We ran r2SCAN+rVV10 on laitakarite (Bi4Se3) (R-3m) and found that its formation energy is -0.31 eV/atom.
We ran DFT (r2SCAN) on the (21-31) surface of Ce2NiRh3 (R-3m) and found that its E_surf is 1.46 J/m².
When scheelite-type CaMoO4 (I41/a) is calculated with G₀W₀@r2SCAN, the one-shot GW band gap is 5.68 eV. When it is measured, the band gap is 3.79 eV (tetragonal scheelite, powder, UV-vis diffuse reflectance).
We ran r2SCAN+U on Bi4Cu3V2O14 (P-1) and found that its mass density is 7.25 g cm⁻³ and its E_compound − E_competing phases is -4 meV per atom.